Computed values

## Gd2Mo2O7 (I41/a)
r2SCAN+U results
bulk modulus B: 194 GPa
experiment: Gd2Mo2O7 (Fd-3m): bulk modulus = 151.8 GPa (powder, 295 K, synchrotron XRD in a diamond anvil cell)

## ScBr2Cl (C2/m)
the RPA on formation and cohesion (on r2SCAN's orbitals) results
formation energy from exact exchange plus RPA correlation (EXX+RPA): -2.09 eV atom⁻¹
cohesive energy E_coh from ACFDT-RPA: 3.95 eV atom⁻¹